First-principles data

WZ gallium arsenide by rSCAN => volume 22.9 Å³/atom; vs measured: GaAs (F-43m): volume = 22.59 Å³/atom (diffraction)